Simulation summary

According to GGA-PBEsol, La2SbSe in Imma has an average volume per atom of 30.5 Å^3/atom. At the optB88-vdW level, Mo2CrNbN4 in P-3m1 shows an average volume per atom of 9.9 Å^3/atom. At the PET-OMat-S (machine-learned potential) level, Li2BaGeS3Se in Cm shows an average volume per atom of 23.9 Å^3/atom. According to SevenNet-l3i5 (machine-learned potential), TmNiGe in P63/mmc has an average volume per atom of 17.8 Å^3/atom. When As (R-3m) is measured, the volume is 21.53 Å³/atom (diffraction). According to HSE06+D3(BJ), gray As in R-3m has an average volume per atom of 20.2 Å^3/atom. According to GGA-PBEsol, MgSiB4 in P6/mmm has an average volume per atom of 8.9 Å^3/atom. According to PET-MAD-S 1.6+D3(BJ) (machine-learned potential), C2I4O2Pt2 in C2/c (-2.25% biaxial strain in the (001) plane) has an average volume per atom of 27.7 Å^3/atom. According to PET-OMat-S (machine-learned potential), Cu2Ag in P6_3/mmc has an average volume per atom of 14.1 Å^3/atom. According to r²SCAN, Mn2CoGa3 in P4/mmm has an average volume per atom of 13.0 Å^3/atom. According to HSE06, Ti2NbSiGe5 in C2 (at 8 GPa) has an average volume per atom of 14.7 Å^3/atom. According to PET-OMat-S (machine-learned potential), ordered Ge0.5Sn0.5TiC in I-4m2 has an average volume per atom of 17.4 Å^3/atom. At the vdW-DF2 level, CsTlHg2Sb2 in P-3m1 shows an average volume per atom of 41.6 Å^3/atom. At the r²SCAN level, Li8Se3SO16 in P2 shows an average volume per atom of 11.6 Å^3/atom. At the HSE06 level, Sr2NiCuP2 in P-6m2 shows an average volume per atom of 20.3 Å^3/atom. At the GGA-PBEsol level, Cr2Mn3Al in P4/mmm (at 5 GPa) shows an average volume per atom of 10.9 Å^3/atom. At the GGA-PBEsol level, TaNb4Ru5 in P2/m (at 5 GPa) shows an average volume per atom of 15.2 Å^3/atom. According to PET-OMat-S (machine-learned potential), Na3InCl6 in R3 (at 2 GPa) has an average volume per atom of 24.2 Å^3/atom. At the LAK level, Cd3PbS3Se in P4/mmm shows an average volume per atom of 24.0 Å^3/atom. According to PBEsol+U, CsPrS2 in R-3m (at 1 GPa) (remark: doubtful: the cell isn't fully relaxed) has an average volume per atom of 29.6 Å^3/atom. In the lab, BaAg2 (Imma) shows a volume of 28.16 Å³/atom (diffraction). At the MACE-MPA-0 (machine-learned potential) level, BaAg2 in Cmmm shows an average volume per atom of 30.9 Å^3/atom. In experiments on PdSe2 (Pbca), the volume is 21.20 Å³/atom (diffraction). According to GGA-PBEsol, pyrite-type palladium diselenide has an average volume per atom of 19.4 Å^3/atom. At the LAK level, Ruddlesden-Popper Sr2SnO4 in I4/mmm (at 1.5 GPa) shows an average volume per atom of 14.9 Å^3/atom. At the r²SCAN level, Cd2Zn5S7 in R3m shows an average volume per atom of 21.2 Å^3/atom. According to r²SCAN, MgPb4S3Se2 in I4/mmm has an average volume per atom of 26.6 Å^3/atom.